At the r²SCAN level, the (100) surface of YTl2 in Cmmm, no. 65 shows a surface formation energy of 0.81 J/m^2.

According to r²SCAN+rVV10, ZrTi6Sn4 in P63/mmc has a formation energy of -0.42 eV/atom.

At the r²SCAN level, Nb2InC MAX phase in P63/mmc shows an incompressibility of 170 GPa.

At the G₀W₀@r²SCAN (with r²SCAN's spin-orbit coupling added) level, CaAl2As2 in R-3m shows a theoretical min. direct gap (G0W0, incl. SOC) of 1.87 eV and a theoretical Eg,dir − Eg (G0W0+SOC) of 0.70 eV.

At the HSEsol level, beta-HgS in F-43m shows a theoretical minimum direct band gap of 0.30 eV, a density ρ of 7.73 g/cm3 and a decomposition energy (negative if stable) of -180 meV/atom. Experiment gives it a density of 7.73 g/cm³ (β (black), powder). Experiment gives HgS (F-43m) an optical gap of 0.54 eV (film, absorption edge from transmission and reflection).

At the r²SCAN level, inverse spinel Zn2SnO4 in Imma, no. 74 shows an incompressibility of 163 GPa. When Zn2SnO4 (inverse cubic spinel, Fd-3m) is measured, the bulk modulus is 150 GPa (300 K, high-pressure synchrotron powder XRD).

According to r²SCAN, CoAl2F9 in P-3m1, no. 164 has a formation energy of -3.26 eV/atom.

According to r²SCAN+rVV10, LiEr3In4 in P4/mmm, no. 123 (face: (1 1 0)) has a γ_(110) for the most stable termination of 0.98 J/m^2 and a work function of the most stable (110) termination of 3.71 eV.

At the r²SCAN+rVV10 level, langasite-type Ca3Ga3NbSi2O14 shows a net spin moment of 0.00 Bohr magnetons per atom.

At the r²SCAN+rVV10 level, WIn31Sn16S16 in P2, no. 3 shows a mean atomic volume of 30.2 Å3/atom.

According to r²SCAN+rVV10, yuanjiangite (AuSn) has a density ρ of 11.59 g/cm3, a decomposition energy (negative if stable) of -32 meV/atom, an E_coh of 3.78 eV/atom and a D(EF) of 0.32 per eV per atom. In experiments on AuSn (P63/mmc), the density is 11.74 g/cm³ (δ, NiAs type).

At the r²SCAN level, Sc15IrMo8O48 in Fmm2, no. 42 shows a formation energy of -2.95 eV/atom.